Computed values

AsCuS$_2$ in P3m1 | PBE (remark: doubtful) | mean electron effective mass: 0.15 electron masses
ordered Rb$_{0.5}$Na$_{0.5}$PbCl$_3$ in P4/mmm | BLYP | hole mass (harmonic mean over directions): 0.157 m_e
HfGeSi$_2$O$_8$ in I$\bar{4}$m2, +0.8% equibiaxial strain in (001) | PBE | volume: 10.5 Å³ per atom
RuGe$_2$ in Fm$\bar{3}$m, in the RuCu$_2$ lattice | PET-OMat-S (machine-learned potential) | lowest optical phonon at the zone centre (negative if imaginary): 211.3 cm⁻¹
wurtzite CdS in P63mc, -2.4% biaxial strain in the (0001) plane | PBEsol | computed band gap: 0.92 eV [observed: unstrained CdS (wurtzite, P63mc): band gap = 2.42 eV (at Γ)]
Co3NiSi8 in Cmmm | GFN1-xTB (tight binding) | volume: 13.9 Å³ per atom
LaScAl$_2$O$_6$ in P4/mmm | SevenNet-l3i5 (machine-learned potential) (remark: without LO-TO splitting) | highest zone-center phonon frequency: 780 cm⁻¹
Na$_4$PNI$_2$ in P3m1 | r²SCAN | density of states within about 0.2 eV of the Fermi level: 0.219 states/eV per atom
ordered Ge$_{0.25}$Si$_{0.75}$ in R3m | r²SCAN | computed band gap: 0.73 eV
Si$_2$CO$_6$ in C222, at 7.5 GPa | AM05 | hole mass (harmonic mean over directions): 2.086 m_e
HfGeTi$_2$O$_8$ in P422, at 10 GPa | PBE | computed band gap: 0.62 eV
cubic LaAlO$_3$, +0.8% equibiaxial strain in (001) | r2SCAN+D4 | volume: 10.9 Å³ per atom [observed: unstrained LaAlO3 (Pm-3m): volume = 11.08 Å³/atom (diffraction)]
Cr4OS3I4 in Pmm2 | rev-vdW-DF2 | density: 4.746 g/cm³ | mean distance to the nearest neighbour: 2.417 Å | lattice constant a: 3.608 Å | lattice constant b: 4.555 Å | lattice constant c: 17.62 Å | mean distance from the I site to its 2 nearest neighbours: 2.697 Å
beta-BaCu$_2$S$_2$, [100] axis strained uniaxially by -2% | RPBE | computed band gap: 0.65 eV [observed: unstrained BaCu2S2 (phase not stated): band gap = 2.3 eV]
ordered W$_{0.5}$Mo$_{0.5}$SSe, sheet | PBE | ionization potential: 5.47 eV
wurtzite ZnO | PBE+D3(BJ) | computed band gap: 0.75 eV [observed: band gap = 3.35 eV (wurtzite, 300 K, direct)]